| formula | space group | case | method | result | lab value |
|---|---|---|---|---|---|
| dimorphite (As4S3) | Pnma | -0.5% biaxial strain in the (001) plane | rev-vdW-DF2 | electron effective mass 0.80 m₀ | - |
| AgSrAs | P-6m2 | - | hybrid DFT (HSE06) | average volume per atom 26 Å³/atom | AgSrAs (P63/mmc): volume 24.55 Å³/atom (diffraction) |
| CuAg8 | P-3m1 | - | HSEsol | DOS near EF (about ±0.2 eV) 0.229 states/eV per atom | - |
| C6H3Br3 | C2/c | - | HSE06+D3 | average first-shell bond length around the Br site 1.876 angstrom | - |